Calculated properties

AgGeAs (P42/mmc, tetragonal) by PBEsol (remark: without LO-TO splitting) => top optical phonon 281 cm-1
Hg2PI (P3m1) by SevenNet-0 (machine-learned potential) => volume 30.4 Å³/atom
ZnSiTe3, two-dimensional crystal by LDA => density of states within about 0.2 eV of the Fermi level 0.356 states/eV per atom
BaCaTi2O6 (Imm2, orthorhombic), under biaxial strain of -1% in the (100) plane by rigid-ion Morse (force field) => volume 12.0 Å³/atom
orthorhombic KNbO3, ε_[100] = -2%, uniaxial by PBEsol => computed band gap 2.34 eV
GeBiSbTe4 (R3m, rhombohedral), ε_[1-100] = +0.8%, uniaxial by rev-vdW-DF2 => lattice constant a 4.345 Å, lattice constant c 40.01 Å, density 6.995 g/cm³, mean distance to the nearest neighbour 3.019 Å, shortest distance from Ge to its first shell of neighbours 2.903 Å, longest distance from Ge to its first shell of neighbours 3.084 Å
GeSi3 (P2/m, monoclinic), fixed SnSi3 cell by PBEsol => mean electron mass 0.12 m_e
Bi2Te2S, two-dimensional crystal by PBE+D3(BJ) (remark: doubtful) => ionization energy 5.29 eV
HfNbN2 (P-6m2, hexagonal), under biaxial strain of +1.5% in the (0001) plane by PBE => lattice constant a 3.099 Å, lattice constant c 5.517 Å, density 10.84 g/cm³, mean distance to the nearest neighbour 2.248 Å, shortest distance from Hf to its first shell of neighbours 2.281 Å, longest distance from Hf to its first shell of neighbours 2.281 Å
MgCd2ZnSe4 (Amm2), -1.2% uniaxial strain along [100] by PBEsol (remark: doubtful) => static permittivity 10.0
V3Hf2Ta3C8 (Pm, monoclinic), biaxially strained by +3% in the (100) plane, cell otherwise fixed by PBE => density of states within about 0.4 eV of the Fermi level 0.495 states/eV per atom, mean in-plane stress, positive in tension 17.66 GPa
RuCu (R-3m) by PBEsol => energy of formation 0.31 eV/atom
Ga3P2As (Imm2, orthorhombic) by PBEsol => volume 20.9 Å³/atom
27R-SiC (R3m, rhombohedral), ε_[1-100] = +1%, uniaxial by LDA => computed smallest direct gap 3.185 eV; vs measured: unstrained SiC (3C, F-43m): smallest direct gap 6.0 eV (298 K)
δ-WC, under biaxial strain of -2% in the (0001) plane by PBE => volume 10.2 Å³/atom; vs measured: unstrained WC (P-6m2): volume 10.38 Å³/atom (diffraction)
Ag5Bi3Sb4 (Pmm2, orthorhombic) by LDA => energy of formation 0.18 eV/atom